Crystal; Space group; Case; experimental value; Functional; Calculated band gap E_g [eV]
indium sulfide; Cmc2_1, #36; isolated sheet, 1-layer; bulk In2S3 (I41/amd): band gap = 2.12 eV (powder, optical characterisation); HSEsol; 2.79
La2Pd6Sn; P-3m1; (10-11) surface, 7.7 Å film; -; HSE; 0.00
(10-10) Cu3Zr surface; P6_3/mmc, #194; film 9.7 angstroms in thickness; -; r²SCAN; 0.00
Rh3Ti2; -; film, in (001) orientation,, roughly 8 Å in thickness, outermost Rh sites occupied by Ir; -; LDA; 0.00
(010) In2Sc3Se6 surface; C2/m, #12; film 11.5 angstroms in thickness; -; HSEsol; 0.00
(11-20) BiInAu surface; P6_3mc, #186; film 6.7 angstroms in thickness; -; HSE; 0.00
ZrTiHfS3Se3; R3, #146; -; -; HSE06+D3; 0.95
Sn3HfZn4O12; P-1, #2; -; -; GGA-PBEsol; 1.80
ScTi3; Pmmn; (001) surface, 20.9 Å film; -; HISS; 0.00
indium(III) bromide; C2/m, #12; isolated sheet, 1-layer; -; evGW0@PBEsol; 5.96
TlGeSbBr6; P312, #149; -; -; HISS; 3.04
AlGa5PNAs4; Cm, #8; -; -; HSE; 0.52
(0001) Sn4Cu2Ni surface; R-3m, #166; film 8.8 angstroms in thickness; -; HSE12s; 0.00
In2Ag3Au3; Pmmm, #47; -; -; HSE; 0.00
(11-20) GaAgSc surface; P6_3/mmc, #194; film 4.4 angstroms in thickness; -; HSE; 0.00
(110) Cr4V5 surface; I4/mmm, #139; film 12.3 angstroms in thickness; -; HSE; 0.00